First-principles data

Calculations on AgBi(CO3)2 (C2/c) with DFT (r2SCAN) (remark: without LO-TO splitting) yield a highest phonon wavenumber at q = 0 (without LO–TO splitting) of 1545 cm^-1.
Calculations on YMoN3 (Ama2) with DFT (r2SCAN) (remark: without LO-TO splitting) yield a highest phonon wavenumber at q = 0 (without LO–TO splitting) of 930 cm^-1.
Calculations on SrGeSe3 (C2/m) with r2SCAN+rVV10 (remark: without LO-TO splitting) yield a highest phonon wavenumber at q = 0 (without LO–TO splitting) of 316 cm^-1.
With DFT (r2SCAN), we obtain for Ag2Cr2AsS6 (C2/m) (remark: without LO-TO splitting) a highest phonon wavenumber at q = 0 (without LO–TO splitting) of 390 cm^-1.
Calculations on Ge3P4 (P-43m) with DFT (r2SCAN) (remark: without LO-TO splitting) yield a highest phonon wavenumber at q = 0 (without LO–TO splitting) of 371 cm^-1.
Experiment gives PbS (Fm-3m) a highest zone-centre phonon of 65 cm⁻¹ (at 300 K). Calculations on PbS (Pnma) with r2SCAN+rVV10 (remark: without LO-TO splitting) yield a highest phonon wavenumber at q = 0 (without LO–TO splitting) of 262 cm^-1.
With r2SCAN+U, we obtain for Ba3MgU2O9 (P-3m1) (remark: has imaginary modes; without LO-TO splitting) a highest phonon wavenumber at q = 0 (without LO–TO splitting) of 768 cm^-1.
With DFT (r2SCAN), we obtain for AgBi3O6 (P2/m) (remark: has imaginary modes; without LO-TO splitting) a highest phonon wavenumber at q = 0 (without LO–TO splitting) of 576 cm^-1.
Calculations on Ca3Ti2O7 (Cmcm) with DFT (r2SCAN) (remark: has imaginary modes; without LO-TO splitting) yield a highest phonon wavenumber at q = 0 (without LO–TO splitting) of 832 cm^-1.
With DFT (r2SCAN), we obtain for Ca3Ni7B2 (R-3m) (remark: without LO-TO splitting) a highest phonon wavenumber at q = 0 (without LO–TO splitting) of 618 cm^-1.
Calculations on ZnSnO3 (Pnma) with DFT (r2SCAN) (remark: has imaginary modes; without LO-TO splitting) yield a highest phonon wavenumber at q = 0 (without LO–TO splitting) of 706 cm^-1.
Calculations on EuSiF6 (R-3m) with DFT (r2SCAN) (remark: has imaginary modes; without LO-TO splitting) yield a highest phonon wavenumber at q = 0 (without LO–TO splitting) of 720 cm^-1.
With r2SCAN+rVV10, we obtain for BaCaZnBi2 (Cmc21) (remark: without LO-TO splitting) a highest phonon wavenumber at q = 0 (without LO–TO splitting) of 220 cm^-1.
Calculations on AgMn2InSe4 (I-42m) with r2SCAN+rVV10 (remark: without LO-TO splitting) yield a highest phonon wavenumber at q = 0 (without LO–TO splitting) of 225 cm^-1.
Calculations on Sr4CaTe5 (I4/mmm) with r2SCAN+rVV10 (remark: without LO-TO splitting) yield a highest phonon wavenumber at q = 0 (without LO–TO splitting) of 176 cm^-1.
With DFT (r2SCAN), we obtain for Ba2ZrSnO6 (Fm-3m) (remark: without LO-TO splitting) a highest phonon wavenumber at q = 0 (without LO–TO splitting) of 776 cm^-1.
With DFT (r2SCAN), we obtain for MgCd4O5 (I4/mmm) (remark: has imaginary modes; without LO-TO splitting) a highest phonon wavenumber at q = 0 (without LO–TO splitting) of 573 cm^-1.
Calculations on ZnAlCrO4 (Imma) with r2SCAN+U (remark: without LO-TO splitting) yield a highest phonon wavenumber at q = 0 (without LO–TO splitting) of 728 cm^-1.
Calculations on MgPd2PtO6 (Cmmm) with DFT (r2SCAN) (remark: without LO-TO splitting) yield a highest phonon wavenumber at q = 0 (without LO–TO splitting) of 732 cm^-1.
With DFT (r2SCAN), we obtain for SrMg2CrN4 (Pmn21) (remark: without LO-TO splitting) a highest phonon wavenumber at q = 0 (without LO–TO splitting) of 897 cm^-1.
Calculations on ZnMnSnF6 (P-31c) with r2SCAN+U (remark: without LO-TO splitting) yield a highest phonon wavenumber at q = 0 (without LO–TO splitting) of 434 cm^-1.
Calculations on CrSiSe3 (R-3) with r2SCAN+rVV10 (remark: without LO-TO splitting) yield a highest phonon wavenumber at q = 0 (without LO–TO splitting) of 576 cm^-1.
Calculations on DySCl (P21/c) with DFT (r2SCAN) (remark: without LO-TO splitting) yield a highest phonon wavenumber at q = 0 (without LO–TO splitting) of 338 cm^-1.
With DFT (r2SCAN), we obtain for KH2PO3S (Cm) (remark: without LO-TO splitting) a highest phonon wavenumber at q = 0 (without LO–TO splitting) of 2730 cm^-1.
With DFT (r2SCAN), we obtain for Na2LiIrO4 (P2/m) (remark: without LO-TO splitting) a highest phonon wavenumber at q = 0 (without LO–TO splitting) of 694 cm^-1.
With r2SCAN+U, we obtain for LaMnO4 (I41/amd) (remark: without LO-TO splitting) a highest phonon wavenumber at q = 0 (without LO–TO splitting) of 847 cm^-1.
Calculations on HfZrON2 (I4mm) with DFT (r2SCAN) (remark: without LO-TO splitting) yield a highest phonon wavenumber at q = 0 (without LO–TO splitting) of 777 cm^-1.
Calculations on LiNb2O5 (Cmcm) with DFT (r2SCAN) (remark: without LO-TO splitting) yield a highest phonon wavenumber at q = 0 (without LO–TO splitting) of 769 cm^-1.
With DFT (r2SCAN), we obtain for rhombohedral AgBiSe2 (R-3m) (remark: without LO-TO splitting) a highest phonon wavenumber at q = 0 (without LO–TO splitting) of 156 cm^-1.
Calculations on KBi(SO4)Cl2 (P212121) with DFT (r2SCAN) (remark: without LO-TO splitting) yield a highest phonon wavenumber at q = 0 (without LO–TO splitting) of 1159 cm^-1.
Calculations on HfZrGe2O8 (I-4m2) with DFT (r2SCAN) (remark: without LO-TO splitting) yield a highest phonon wavenumber at q = 0 (without LO–TO splitting) of 915 cm^-1.
Calculations on TlGdS2 (R-3m) with r2SCAN+rVV10 (remark: without LO-TO splitting) yield a highest phonon wavenumber at q = 0 (without LO–TO splitting) of 269 cm^-1.